Simulation summary

Pr3CdC (Pm-3m), on the lattice of Pr3AlC
functional: DFT (r2SCAN)
net spin moment: 1.5 μB/atom

tetragonal NiLaBN (P4/nmm, tetragonal), +3% isotropic strain within the (100) plane
functional: PET-MAD-S 1.6 (machine-learned potential)
energy relative to the unstrained structure: 14.36 meV atom⁻¹
⟨σ_∥⟩ (tension positive): 5.840 GPa

Pd4SiGe3 (R3)
functional: LDA (VWN)
density of states at the Fermi level: 0.328 states/eV per atom

monoclinic copper(I) chromite (C2/m, monoclinic)
functional: DFT (r2SCAN)
net spin moment: 0.0 μB/atom

Sn2LaTaO6 (Pmm2)
functional: hybrid DFT (HSE06)
computed E_g^dir: 2.165 eV

hexagonal ZrWS₄ (P6̄m2, hexagonal), +3% isotropic strain within the (0001) plane
functional: DFT-LDA
remark: doubtful: the k-mesh, or the interpolation on it, may be too coarse
density of states N(E) averaged over approximately E_F ± 0.2 eV: 0.197 states/eV per atom

tetragonal zirconium titanate (I4̄m2, tetragonal), +1% isotropic strain within the (001) plane
functional: DFT (PBE)
reciprocal of the direction-averaged inverse hole effective mass: 2.672 m₀
energy relative to the unstrained structure: 1.951 meV atom⁻¹
⟨σ_∥⟩ (tension positive): 2.397 GPa

monoclinic Zn₂CdMgO₄ (Cm, monoclinic)
functional: DFT (PBEsol)
volume: 13 Å3/atom

rhombohedral Al₃GaO₆ (R3, rhombohedral), under uniaxial strain of +1.5% in the [0001] direction
functional: PET-OMAD-S (machine-learned potential)
volume: 9 Å3/atom

hexagonal GaInSSe (P6̄m2, hexagonal)
functional: rSCAN
remark: doubtful: it includes the strain energy of another functional's geometry
ΔH_f: -0.7 eV atom⁻¹

rhombohedral TlAsS₂ (R3̄m, rhombohedral)
functional: DFT (PBEsol)
remark: without LO-TO splitting
highest Γ-point phonon frequency: 256 cm-1

tetragonal SnZrSe₄ (I4̄, tetragonal), +1.5% isotropic strain within the (110) plane
functional: DFT (PBEsol)
computed E_g^dir: 0.934 eV

hexagonal NiCrAs (P6̄2m, hexagonal), -2.4% isotropic strain within the (0001) plane
functional: DFT (PBE)
net spin moment: 1.0 μB/atom
observed: unstrained NiCrAs (P-62m): saturation moment per atom 0.3713 μB (powder, 4.2 K, SQUID magnetometry)

Ru2ClBr5 (Amm2), -0.5% uniaxial strain along [100]
functional: DFT (PBE)
computed energy gap: 0.0 eV

tetragonal Ga₂PAs (P4̄m2, tetragonal), keeping the Al₂PAs lattice
functional: DFT (PBEsol)
average distance from each atom to its closest neighbor: 2.406 Å
mean distance between the gallium site and the 4 closest atoms: 2.414 Å

monoclinic Zn₃MnP₂O₉ (C2/m, monoclinic)
functional: DFT (r2SCAN)
highest spin moment of any atom: 4.600 μB

SnGe3Si8 (P3m1), -2.4% biaxial strain in the (0001) plane
functional: DFT (PBEsol)
volume: 21 Å3/atom

orthorhombic TiWO₄ (Pmn2₁, orthorhombic), -2% isotropic strain within the (001) plane
functional: PET-OMAD-S (machine-learned potential)
energy relative to the unstrained structure: 6.597 meV atom⁻¹
⟨σ_∥⟩ (tension positive): -5.144 GPa

orthorhombic Ti₃NbO₈ (Immm, orthorhombic)
functional: PET-OMat-S (machine-learned potential)
arithmetic mean of the Voigt and Reuss shear moduli: 97.58 GPa
Young's modulus (Voigt–Reuss–Hill average): 253.1 GPa

cubic V₄C (Pm3̄m, cubic)
functional: PET-MAD-S 1.6 (machine-learned potential)
remark: without LO-TO splitting
highest Γ-point phonon frequency: 737 cm-1

monoclinic Ge₂As₂STe₄ (Cm, monoclinic), keeping the Ge₂In₂STe₄ lattice
functional: DFT (r2SCAN)
average distance from each atom to its closest neighbor: 2.608 Å
mean distance between the arsenic site and the 6 closest atoms: 2.956 Å

orthorhombic Zn₂CdMg₂Te₅ (Imm2, orthorhombic), -1.5% isotropic strain within the (010) plane
functional: DFT-LDA
computed E_g^dir: 1.360 eV

ScAlBN3 (P3m1)
functional: DFT (r2SCAN)
ΔH_f: -1.1 eV atom⁻¹

tetragonal V₂EuBaO₆ (P4/mmm, tetragonal)
functional: DFT (PBEsol)
volume: 11 Å3/atom

RhPtCuAl (F-43m), at 3 GPa
functional: DFT (PBEsol)
a: 6.013 Å
ρ_calc: 11.87 g/cm^3
average distance from each atom to its closest neighbor: 2.604 Å
shortest Pt nearest-neighbour distance: 2.604 Å
maximum first-shell Pt–neighbour separation r_max: 2.604 Å
volumetric change: -1.406 %

Mo2SeS3, sheet, +1.6% biaxial strain in its plane
functional: DFT (r2SCAN)
remark: doubtful
E_vac − E_CBM: 4.1 eV

rhombohedral GaBSb₂ (R3m, rhombohedral), at 3 GPa
functional: LAK
remark: doubtful: so small a gap may close between the k-points
computed energy gap: 0.1 eV

hexagonal SnGaTa₆ (P6̄m2, hexagonal)
functional: PET-OMat-S (machine-learned potential)
volume: 18 Å3/atom

hexagonal MoWTe₄ (P6̄m2, hexagonal), +1% isotropic strain within the (0001) plane
functional: HSE06@PBE
computed energy gap: 1.1 eV

MAX-phase Ti₂CGe
functional: DFT (PBE)
a: 3.091 Å
lattice constant c: 13.00 Å
ρ_calc: 5.570 g/cm^3
average distance from each atom to its closest neighbor: 2.282 Å
observed: a = 3.078 Å (powder), density 5.68 g/cm³ (theoretical density from lattice parameters)

tetragonal manganese monosulfide (I4̄m2, tetragonal), -1% isotropic strain within the (001) plane
functional: DFT (PBEsol)
highest spin moment of any atom: 3.737 μB
energy relative to the unstrained structure: 0.880 meV atom⁻¹
⟨σ_∥⟩ (tension positive): -0.596 GPa
observed: unstrained MnS (α, Fm-3m): ordered moment 5 μB (for Mn, 4.2 K)

rhombohedral Hg₅S₄Se (R3m, rhombohedral)
functional: DFT (PBEsol)
ΔH_f: -0.2 eV atom⁻¹